First-principles data

Experimentally, unstrained K2AgSb (C2221) has a volume of 33.97 Å³/atom (diffraction).
Task: estimate the hybrid DFT (HSE06) result for orthorhombic K2AgSb (Cmcm) (-1.5% uniaxial strain along [100]).
Answer: volume 34.6 Å³/atom

Q: What does PET-OMat-S (machine-learned potential) give for Mg3Ni2Cu (Cmmm)?
A: The volume is 14.5 Å³/atom.